- PdCo₃SiGe₃ (Cm, #8): MACE-MPA-0 (machine-learned potential) volume 13.8 Å³/atom
- TiNi₄Pt (F-43m, #216), at a pressure of 10 GPa: CHGNet 0.3.0 (machine-learned potential) volume 11.7 Å³/atom
- ScAg₂InS₄ (P2/m, #10): PBEsol volume 22.9 Å³/atom
- Cu2ZnPbTe4 (Aem2): MACE-MPA-0 (machine-learned potential) volume 30.8 Å³/atom
- α-cristobalite GeO2 (P41212), +2% uniaxial strain along [100]: PBEsol volume 15.1 Å³/atom [measured: unstrained GeO2 (P42/mnm): volume 9.26 Å³/atom (diffraction)]
- CuAlS₂ (copper aluminum disulfide) (R3m, #160): optB88-vdW volume 18.9 Å³/atom [measured: CuAlS2 (I-42d): volume 18.57 Å³/atom (diffraction)]
- TaSe₂ (tantalum diselenide) (Fmm2, #42), under biaxial strain of +2% in the (010) plane: rVV10 volume 23.9 Å³/atom [measured: unstrained TaSe2 (P63/mmc): volume 21.75 Å³/atom (diffraction)]
- In4GaScAs6 (Pmm2): r2SCAN volume 27.5 Å³/atom
- Ba₃PbS₄ (P4/mmm, #123): r2SCAN volume 31.5 Å³/atom
- CN (Pnnm, #58): PBEsol volume 6.1 Å³/atom
- V3Cr2 (R-3m): BEEF-vdW volume 12.6 Å³/atom
- Ag₂VCl₅Br (I4mm, #107): PBEsol volume 28.8 Å³/atom
- Cu₈FeCo (Cmmm, #65): MACE-MPA-0 (machine-learned potential) volume 11.9 Å³/atom
- TaCoAl₅ (P4/mmm, #123): BEEF-vdW volume 15.5 Å³/atom
- CaMn₂As₂ (P-3m1, #164): r2SCAN (remark: not the ground state; doubtful) volume 22.4 Å³/atom
- RuNi₂Al₃ (P-3m1, #164): r2SCAN volume 12.3 Å³/atom
- W₃MoO₁₂ (I4mm, #107), under biaxial strain of -2% in the (110) plane: PET-MAD-S 1.6 (machine-learned potential) volume 13.6 Å³/atom
- Cs₂PdTeO₆ (P-3m1, #164): B3LYP volume 20.5 Å³/atom
- HfPo (P6₃/mmc, #194): N12 volume 24.7 Å³/atom [measured: volume 23.95 Å³/atom (diffraction)]
- TaTiCo₆ (Pmm2, #25): r2SCAN (remark: doubtful) volume 12.1 Å³/atom
- Ga₅N₂As₂Sb (R3m, #160): PET-OMAD-S (machine-learned potential) volume 18.8 Å³/atom
- GdAgS₂ (R-3m, #166): r2SCAN volume 21.7 Å³/atom [measured: GdAgS2 (P21): volume 22.65 Å³/atom (diffraction)]
- Y₃PbC (Pm-3m, #221), under biaxial strain of +0.8% in the (110) plane: TM volume 23.6 Å³/atom
- Cs₂CdPb (Cmcm, #63): PET-MAD-S 1.6 (machine-learned potential) volume 49.0 Å³/atom